DFT results

GGA-PBEsol gives cadmium monoxide in Fm$\bar{3}$m, #225 a volume of 12.9 Å³ per atom. In the lab, it shows a volume of 12.95 Å³/atom (diffraction).

GGA-PBEsol gives Cs$_2$KHTe$_2$O$_8$ in C2/m, #12 a mean electron mass of 0.59 electron masses.